Computed values

Task: estimate the HSE06 result for CsO8TmW2 in C2/c, No. 15.
Answer: mean atomic volume 14 Å^3/atom

Q: What does r²SCAN+rVV10 give for O5SrV2 in Pmmn, No. 59?
A: The mean atomic volume is 13 Å^3/atom.

Q: What does r²SCAN+rVV10 give for AsAuK2S4 in P21/m, No. 11?
A: The ΔE_f is -0.8 eV atom⁻¹.

Q: What does r2SCAN give for Mo2AlGe3 in P1?
A: The net spin moment is 0.0 μB/atom.

Q: What does r²SCAN+rVV10 give for Ag3PbSe4 in I-42m, No. 121?
A: The G is 9 GPa and the Young's modulus is 24 GPa.

Q: What does r2SCAN give for TaRhGa in P63/mmc?
A: The G is 56 GPa and the Young's modulus is 155 GPa.

Task: estimate the r²SCAN+rVV10 result for vanadium pentoxide (V2O5) in Pnma, No. 62.
Answer: mean atomic volume 12 Å^3/atom
Experimentally, V2O5 (Pmmn) has a volume of 12.65 Å³/atom (diffraction).

Q: What does HSE06 give for AgCd2InSe4 in I-42m, No. 121?
A: The calculated bandgap is 1.2 eV.

Task: estimate the r2SCAN result for a (100) slab of half-Heusler BiNiY (treated as non-magnetic).
Answer: work function Φ 3.4 eV

Task: estimate the r²SCAN with spin-orbit coupling result for Cu2GeSSe2 in Cc, No. 9 (temperature: 300, doping: 20).
Answer: electron conductivity effective mass m*_c (n = 10²⁰ cm⁻³, T = 300 K) 0.37 m_e, (S²σ)_max for electron doping (CRTA, τ = 10 fs, T = 300 K) 1.0 μW/(cm K²), doping-optimised n-type power factor along the most favourable axis at 300 K for a 10 fs scattering time 1.2 μW/(cm K²), transport effective mass of holes for p = 10²⁰ cm⁻³ at 300 K 0.56 m_e, maximum p-type power factor at 300 K (τ = 10 fs) 11.0 μW/(cm K²) and p-type PF_max (best axis, 300 K, τ = 10 fs) 23.7 μW/(cm K²)

Q: What does r²SCAN+rVV10 give for As4CdGa4Se in R3m, No. 160?
A: The mean atomic volume is 24 Å^3/atom.

Task: estimate the r2SCAN result for CeMoO4 in C2/c, No. 15.
Answer: mean atomic volume 13 Å^3/atom

Task: estimate the r2SCAN result for a (010) slab of copper germanium telluride (Cu2GeTe3) in Imm2, No. 44 (slab: large).
Answer: H adsorption energy (r2SCAN) 0.62 eV

Task: estimate the r²SCAN+rVV10 result for K3NaSe8Sn3 in P4/nbm, No. 125.
Answer: mean atomic volume 30 Å^3/atom

Task: estimate the HSE06 result for Tl2ThTe3 in P21/m.
Answer: calculated bandgap 1.2 eV

Task: estimate the r2SCAN result for cadmium metastannate (CdSnO3) in Pnma, No. 62.
Answer: mass density 7.65 g/cm³, decomposition energy ΔE_d (compound minus competing phases) 9 meV per atom and cohesive energy E_c 4.21 eV atom⁻¹
Measurements on CdSnO3 (Pnma) find a density of 7.615 g/cm³ (perovskite type, X-ray cell volume).

Q: What does r²SCAN+U give for In7GaV8O28 in C2 (remark: the magnetic order is undecided)?
A: The net spin moment is 0.2 μB/atom.

Task: estimate the r²SCAN+rVV10 result for InO2Sn in R-3m, No. 166.
Answer: ΔE_f -1.5 eV atom⁻¹

Task: estimate the HSE06 result for ZnCrP2O7 in P-1.
Answer: calculated smallest direct gap 4.35 eV, mass density 3.91 g/cm³ and decomposition energy ΔE_d (compound minus competing phases) 26 meV per atom

Task: estimate the r2SCAN result for a (110) slab of pyrochlore dysprosium stannate (remark: 4f levels left out).
Answer: EA (semi-local DFT) 2.86 eV and ionisation potential from a semi-local functional 6.47 eV

Task: estimate the r²SCAN+rVV10 result for Cu3NbSe2Te2 in Cmm2, No. 35.
Answer: mean atomic volume 24 Å^3/atom

Q: What does r2SCAN give for C3TaTi5 in C2/m, No. 12?
A: The net spin moment is 0.0 μB/atom.

Q: What does r²SCAN+rVV10 give for Si2Te in Pmmn?
A: The mean atomic volume is 25 Å^3/atom.

Task: estimate the PBEsol result for Ga8Pd16SnZr7 in Fm-3m, No. 225.
Answer: G 11 GPa and Young's modulus 32 GPa